Simulation summary

TiSnPt2S8 [C2/m, monoclinic]; GFN1-xTB (tight binding); mh* (harmonic average over directions) 0.664 m_e
HgZn6S7 [R3m, rhombohedral]; PET-OMat-S (machine-learned potential); volume per atom 21.1 Å³ per atom
Lu2SiSe [R-3m, rhombohedral]; r2SCAN; enthalpy of formation -1.39 eV atom⁻¹
C30H16N9 [P-1, triclinic], at 1 GPa; r2SCAN; maximum site-projected spin moment 0.093 Bohr magnetons
Co2Pt2Ni3 [C2/m, monoclinic], [010] axis strained uniaxially by +2.4%; PET-OMat-S (machine-learned potential); strain energy Es 3.144 meV atom⁻¹; σ (uniaxial, tension positive) 3.457 GPa
dicalcium ruthenate (Ca2RuO4) [Cmce, orthorhombic], at 8 GPa; PBEsol+DMFT; largest long-lived d-shell local moment in the paramagnetic state 1.089 Bohr magnetons; highest instantaneous on-site magnetic moment of the d electrons 1.798 Bohr magnetons; mass enhancement factor 2.645
Pt5Zn3 [Cmmm], -1% uniaxial strain along [001]; PBEsol; density of electronic states g(E) within roughly 0.2 eV on either side of the Fermi level 0.553 states/eV per atom; strain energy Es 0.645 meV atom⁻¹; σ (uniaxial, tension positive) -1.329 GPa
PdCu2Li2 [R-3m, rhombohedral]; PET-OMat-S (machine-learned potential); enthalpy of formation -0.21 eV atom⁻¹
RbCuFeTe2 [I-4m2]; MACE-MPA-0 (machine-learned potential) (remark: not the ground state); C44 12.76 GPa; Poisson's ratio (Hill) 0.255; polycrystalline P-wave velocity 2.834 km/s; transverse acoustic velocity vT in polycrystalline form 1.624 km/s; elastic Debye temperature θD 176.0 K
Cs2AgCuTe2 [P-6m2]; SevenNet-0 (machine-learned potential); Hill shear modulus 9.39 GPa; isotropic Young's modulus in the Voigt–Reuss–Hill (VRH) scheme 24.22 GPa; C11 52.94 GPa; C12 30.99 GPa; C13 4.21 GPa; C33 20.24 GPa
SrCaRuH6 [F-43m, cubic]; MGGAC; theoretical band gap 3.05 eV
Hf5Si3 [P6_3/mcm, hexagonal]; PBEsol (remark: doubtful: two programs disagree under PBEsol); index of refraction at 589 nm 3.477; k at 589 nm 3.132
Ni3N2 [R-3c, rhombohedral], cell parameters taken from Cr3N2; PBEsol; density of electronic states g(E) within roughly 0.2 eV on either side of the Fermi level 1.140 states/eV per atom
Mg2CdHg2Te5 [C222_1, orthorhombic]; optB88-vdW (remark: doubtful: it includes the strain energy of another functional's geometry); enthalpy of formation -0.48 eV atom⁻¹
cubic NiP2 [Pa-3]; PBEsol; volume per atom 13.1 Å³ per atom [experiment: NiP2 (C2/c): volume 14.59 Å³/atom (diffraction)]
Sr3ZnBi2O9 [P-3m1, trigonal]; HSE06; volume per atom 13.9 Å³ per atom